crystal, symmetry, system, functional, remark, result, measured
TaCu16P15N32, I-4, -, r2SCANh, -, net magnetic moment μ 0.0 μB per atom, -
In, I4/mmm, (101) surface, r2SCAN, -, vacuum work function 3.9 eV, In (I4/mmm): work function = 4.1 eV
Cs2Ni(NO3)4, P-1, -, r2SCAN+rVV10, -, modulus of elasticity in shear 7 GPa; Young's modulus 18 GPa, -
Ir2VTi, Cmcm, -, r2SCAN, -, D_calc 14.01 g cm⁻³; decomposition energy (negative if stable) -8 meV per atom; cohesive energy Ec 6.68 eV/atom; DOS at the Fermi level 0.54 per eV per atom, -
Pt2Tb3Si3, Cmcm, -, r2SCAN, 4f moments left out, net magnetic moment μ 0.0 μB per atom, -
AgBaTeF, P4/nmm, -, "r2SCAN+rVV10, without spin-orbit coupling, at 300 K", -, electron DOS mass 0.31 m₀; valence-band DOS effective mass 2.45 m₀, -
(321)-oriented AlAuV6 surface, Pm-3, -, r2SCAN, -, surface energy γ 2.4 J m⁻², -
Zr4SnS8, R-3m, -, r2SCAN+rVV10, -, lowest energy change on exchanging the positions of two dissimilar atoms 0.67 eV, -
Zr2Sb, I4/mmm, -, r2SCAN+rVV10, -, incompressibility 116 GPa, -
Rb2NaMoCl6, Fm-3m, (111) surface, r2SCAN+U+rVV10, may be polar, surface energy γ 0.5 J m⁻², -
(111)-oriented strontium hexaboride surface, Pm-3m, -, r2SCAN, -, Ead of O using r²SCAN -1.581 eV, -
NiNdGe3, Cmmm, -, r2SCAN, -, modulus of elasticity in shear 72 GPa; Young's modulus 175 GPa, -
thortveitite-type scandium pyrogermanate, -, Al_i, r2SCAN, "with one Ge atom pushed out of its site, with the framework broken", binding energy (BE) of one additional Al atom 0.05 eV, -
orthorhombic lanthanum ferrite, Pnma, -, r2SCAN, -, incompressibility 175 GPa, bulk modulus = 172 GPa (high-pressure diffraction)
(001)-oriented Mn2YGe2 surface, I4/mmm, -, RPBE, -, RPBE ΔE_ads(*H) -0.29 eV; RPBE ΔE_ads(*S) -2.06 eV; DFT-RPBE ΔΔE_ads(H − S) 1.78 eV, -
(011)-oriented dibromodichlorosilane surface, P2_1/c, -, r2SCAN+rVV10, -, surface energy γ 0.1 J m⁻², -
(001)-oriented Th5C4F surface, C2/m, -, r2SCAN, -, vacuum work function 2.4 eV, -
Hf2TaC2, C2/c, -, PBEsol, -, incompressibility 206 GPa, -
GaInSe3, P6_1, -, r2SCAN+rVV10, -, calculated energy band gap 1.8 eV, -
Rb2NiO2, I4/mmm, -, r2SCAN+U+rVV10, -, formation energy -1.2 eV/atom, -
α-zirconium oxide phosphate, C2/m, -, r2SCAN, -, formation energy -3.1 eV/atom, -
BeZn3S4, R3m, P_S, "the study of a defect (r2SCAN, against HSE06's band edges, with one trapped carrier's self-interaction removed)", -, "defect formation energy for a midgap Fermi level, minimized over the allowed atomic chemical potentials 0.46 eV", -
Ru16PbBa7O48, P-31m, -, r2SCAN, -, incompressibility 99 GPa, -
ZnBaS2, Pnma, "V_Zn^{×}, Zn-rich", r2SCAN+rVV10, -, defect formation enthalpy ΔHf 3.6 eV, -
(10-10)-oriented C14 Os2Y surface, -, -, r2SCAN+rVV10, -, surface energy γ 2.5 J m⁻², -
Ga2InEr6, Immm, -, r2SCAN, -, formation energy -0.5 eV/atom, -
Pa3LiO8, C2, -, HSE06, -, calculated energy band gap 4.8 eV, -
FeBi7Sb24Se48, Cm, -, r2SCAN+rVV10, -, D_calc 6.04 g cm⁻³; decomposition energy (negative if stable) 35 meV per atom; cohesive energy Ec 3.03 eV/atom; DOS at the Fermi level 0.00 per eV per atom, -
InTlAc2, Fm-3m, -, r2SCAN, -, net magnetic moment μ 0.0 μB per atom, -
Ba2P2S6, P21/c, -, HSE06, -, calculated minimum direct energy gap 4.28 eV; calculated band gap with SOC 4.28 eV, "band gap = 4.3 eV (powder, 295 K, UV-vis diffuse reflectance)"
(101)-oriented Y5Si4 surface, Pnma, -, r2SCAN, -, vacuum work function 3.3 eV, -
AgCu2La2, P4/mbm, -, r2SCAN, -, V/N 23 Å³ per atom, -